Computed values

orthorhombic CaSrSbI (Pmmm); DFT-PBEsol (remark: without LO-TO splitting); ω_max(Γ) 166 cm-1
SnSi2O6 (C2), +2% uniaxial strain along [001]; DFT-PBEsol; cell parameter a 9.102 Å; lattice parameter b 4.875 Å; lattice parameter c 5.800 Å; density 3.495 g/cm³; mean nearest-neighbor separation 1.664 Å; d_min(Si–first shell) 1.626 Å
monoclinic NbTaP₂ (Pc), Pc ordered phase, 38% dissimilar pairs; LAK (remark: doubtful: it includes the strain energy of another functional's geometry); energy per atom referenced to the C2 atomic arrangement 0.062 meV/atom
monoclinic Al₂GaInN₄ (Pm); PBE+D4; ΔH_f -0.9 eV per atom
tetragonal Al₂Os (I4/mmm), +1.6% (001) biaxial strain; DFT (r2SCAN); energy relative to the unstrained structure 8.664 meV/atom; half-trace of the in-plane stress tensor (compression negative) 6.140 GPa
monoclinic Sb₄SeTe₅ (C2/m), -1.5% [100] uniaxial strain; PW91; energy relative to the unstrained structure 0.434 meV/atom; uniaxial tensile stress (negative in compression) -0.410 GPa
cubic PbLa₃ (Pm3̄m); DFT-PBEsol; density 8.372 g/cm³; mean nearest-neighbor separation 3.524 Å; cell parameter a 4.983 Å; average Pb-site bond length (12 nearest neighbors) 3.524 Å
rhombohedral Sn₂ZnMnO₆ (R3); DFT-PBE; magnetic moment 0.5 μB per atom
hexagonal AgRu (P6̄m2); DFT-PBE; V/N 16 Å^3/atom
GaIn₅Se₆, nanosheet; PBE0@PBE; theoretical electronic band gap 2.8 eV
rhombohedral Nb₂CN (R3̄m), +1% biaxial strain in (101̄0), no Poisson relaxation; DFT-PBEsol; D(E) averaged from about 0.2 eV below to about 0.2 eV above E_F 0.316 states/eV per atom; average Fermi velocity 7.292 10⁵ m/s; energy relative to the unstrained structure 4.613 meV/atom; half-trace of the in-plane stress tensor (compression negative) 7.041 GPa
BaH2 (Pnma); DFT-PBEsol; density 4.398 g/cm³; mean nearest-neighbor separation 2.627 Å; cell parameter a 6.641 Å; lattice parameter b 4.112 Å; lattice parameter c 7.707 Å; average Ba-site bond length (9 nearest neighbors) 2.740 Å; vs experiment: density = 4.15 g/cm³ (distorted PbCl2 type), a = 6.81, b = 4.168, c = 7.87 Å (powder X-ray diffraction, on the paper's own axes)
trigonal AlInPAs (P3m1), +3% [112̄0] uniaxial strain; PET-MAD-S 1.6 (machine-learned potential); V/N 25 Å^3/atom
tetragonal NiRu₂Si₆ (I4/mmm); DFT (r2SCAN); D(E) averaged from about 0.2 eV below to about 0.2 eV above E_F 0.443 states/eV per atom
tetragonal AlTlSb₂ (P4̄m2); DFT (LDA); theoretical electronic band gap 0.0 eV
wurtzite AlP (P63mc); GFN1-xTB (tight binding); G_Hill 36.90 GPa; VRH-averaged elastic modulus E 93.64 GPa; C11 120.9 GPa; C12 46.93 GPa; C13 33.10 GPa; C33 139.4 GPa